Ru4CuNi [P-3m1], 1 + 1 superlattice by PET-OMat-S (machine-learned potential) => elastic modulus C<sub>44</sub> 89.68 GPa, isotropic Poisson ratio (VRH) 0.291, speed of sound (longitudinal, polycrystalline) 5.838 km/s, transverse elastic wave velocity in the polycrystal 3.171 km/s, θ<sub>D</sub> from elastic constants 445.5 K
Ni2Pd2SiGe3 [Pm], 1 + 1 superlattice by PET-OMat-S (machine-learned potential) => V/N 15 Å3/atom
AlIn<sub>2</sub>NSb<sub>2</sub> [No. 119] by LDA => theoretical band gap E<sub>g</sub> 0.0 eV
AlIn<sub>2</sub>MnO<sub>6</sub> [No. 187], superlattice period 1 + 1 by PW91 => net spin moment 0.4 μB per atom
1T-HfS<sub>2</sub> [No. 164] by PBE0@PBE (remark: doubtful: the step to a band edge, which was taken from another method's bands, may not hold here) => theoretical band gap E<sub>g</sub> 2.4 eV [experimental value: band gap 2.02 eV (300 K, transmittance and thermoreflectance)]
LaGdGe2Sn2 [I-4m2], 1 + 1 superlattice by LDA+U => net spin moment 1.2 μB per atom
PtTe, sheet, two layers, parallel, Te over Pt by LDA => E<sub>vac</sub> − E<sub>F</sub> 4.7 eV
SSeTa, ultrathin sheet, bilayer, 180° twist, Se on top of S by PBE+D3(BJ) => theoretical band gap E<sub>g</sub> 0.0 eV